Simulation summary

Within DFT-PBEsol, ZrNiGeSi [Pm] is found to have a computed energy band gap of 0.00 eV.
Within rev-vdW-DF2, Ga2ScBN4 [P3m1] is found to have a directionally averaged hole effective mass (harmonic mean) of 0.712 m₀.
m-zirconium(IV) oxide ((010) in-plane biaxial strain of -2.25%, no out-of-plane cell relaxation) was studied in WC, where its directionally averaged hole effective mass (harmonic mean) equals 1.496 m₀.
Within DFT (r2SCAN), HfWAl [P6̄m2] is found to have a frequency of the lowest Γ-point optical mode (negative values denote imaginary frequencies) of -68.58 cm⁻¹.
Mo₆IrAu [Pm3̄] was studied in PET-OMAD-S (machine-learned potential), where its formation energy from the elements equals 0.02 eV per atom.
Within revPBE, K₂PbCuBr₆ [Fm3̄m] is found to have a formation energy from the elements of -1.15 eV per atom.
Within r²SCAN+D3(BJ), As4S4TeSe [Imm2] (+3% uniaxial strain along [100]) is found to have a strain energy per atom of 5.208 meV atom⁻¹ and a uniaxial stress (tension positive) of 1.942 GPa.
Within DFT-PBEsol, Ti₄In₂CN [P3̄m1] (-3% [112̄0] uniaxial strain) is found to have a mean atomic volume of 14.1 Å3/atom.
Within DFT-PBEsol, MnRhSb6 [C2/m] is found to have a mean atomic volume of 24.5 Å3/atom.
In4P2AsSb [Pm] was studied in PET-OMat-S+D3(BJ) (machine-learned potential) (remark: without LO-TO splitting), where its highest optical phonon frequency at Γ equals 297 cm⁻¹.
Within DFT-PBEsol, baddeleyite-type titanium(IV) oxide (remark: doubtful) is found to have a directionally averaged hole effective mass (harmonic mean) of 2.897 m₀. As measured, TiO2 (anatase, I41/amd) has a hole mass of 0.8 m_e.
Mg₂CaHgO₄ [R3m] (at 5 GPa) was studied in PBE+D3(BJ), where its lattice parameter a equals 3.152 angstrom, its c-axis lattice parameter equals 31.55 angstrom, its density equals 6.481 g cm⁻³, its average distance from each atom to its closest neighbor equals 2.203 angstrom, its smallest first-neighbour distance of oxygen equals 2.107 angstrom and its distance from O to its farthest first-shell neighbor equals 2.405 angstrom.
VHf₂S₂Se₄ [C2/m] was studied in DFT (r2SCAN) (remark: doubtful: it includes the strain energy of another functional's geometry), where its formation energy from the elements equals -1.28 eV per atom.
SiZrN2 [P4/mmm] was studied in rev-vdW-DF2, where its frequency of the lowest Γ-point optical mode (negative values denote imaginary frequencies) equals -358.3 cm⁻¹.
Within DFT-PBEsol, strontium dihydride [Fm3̄m] is found to have a mean atomic volume of 16.2 Å3/atom. As measured, SrH2 (Pnma) has a volume of 14.93 Å³/atom (293 K, diffraction).
Within PBE+U, Li2FeCo3O8 [R3m] is found to have a magnetic moment of 0.36 μ_B/atom.
Zr2NbO6 [Immm] was studied in SevenNet-0 (machine-learned potential), where its formation energy from the elements equals -2.96 eV per atom.
MnFe₆Pt [P4/mmm] (+1% [110] uniaxial strain) was studied in DFT-PBEsol, where its N(E) within ~0.2 eV of E_F equals 1.063 states/eV per atom, its spin polarization near the Fermi level equals 17.74 %, its maximum site-projected spin moment equals 2.413 μ_B, its strain energy per atom equals 0.503 meV atom⁻¹ and its uniaxial stress (tension positive) equals 1.535 GPa.
Within PW91, Sn3SiO8 [Cmmm] (+3% uniaxial strain along [001]) (remark: doubtful: the gap is so narrow that the bands may be inverted) is found to have an effective mass of electrons of 0.14 m₀.
Within DFT-PBE, rock-salt hafnium(III) nitride is found to have a bulk modulus of 272 GPa. In experiments on it, the bulk modulus is 306 GPa (rock salt).
Within DFT-PBEsol, Ta₂AlN₃ [P6̄] is found to have a mean atomic volume of 10.7 Å3/atom.
Within DFT (r2SCAN), ThPt₂Si₂ [I4/mmm] is found to have a frequency of the lowest Γ-point optical mode (negative values denote imaginary frequencies) of 31.71 cm⁻¹.
K₂TaNbO₆ [P4mm] was studied in PBE0@PBE, where its computed direct gap E_g,dir equals 4.951 eV.
Within PW91, a sheet of YI3 (on the lattice of SbI3) (remark: without LO-TO splitting) is found to have a highest optical phonon frequency at Γ of 207 cm⁻¹.